Simulation summary

We ran HSE on Co2ZnSn (I4/mmm) (remark: doubtful) and found that its volume is 15.1 Å³/atom. We ran r2SCAN+D3(BJ) on Ag3VS2Se2 (Cmm2, #35) and found that its volume is 26.9 Å³/atom. We ran BEEF-vdW on vanadyl molybdate (VMoO5) (P4/n, #85) (remark: doubtful: it relaxed to a cell whose proportions differ from the given one's by over 8%) and found that its volume is 15.2 Å³/atom. When it is measured, the volume is 13.30 Å³/atom (diffraction). We ran HSE on CaZn2O3 (Immm, #71) and found that its formation energy is -1.92 eV/atom. We ran HSE on HgCd2S2Te (P3m1, #156) and found that its formation energy is -0.54 eV/atom. When SrAg2Au (R3m, #160) is calculated with MACE-MPA-0 (machine-learned potential), the shear modulus (Hill average) is 16.10 GPa, the Young's modulus (Hill average) is 42.47 GPa, the elastic constant C11 is 84.90 GPa, the elastic constant C12 is 40.11 GPa, the elastic constant C13 is 18.11 GPa and the elastic constant C33 is 50.09 GPa. When ZrGa2-type TiAl2 is calculated with r²SCAN (remark: without LO-TO splitting), the highest zone-center phonon is 362 cm-1. We ran B3LYP on Sr4Te3 (R-3m, #166) (-2% axial strain in the [11-20] direction) and found that its volume is 42.3 Å³/atom.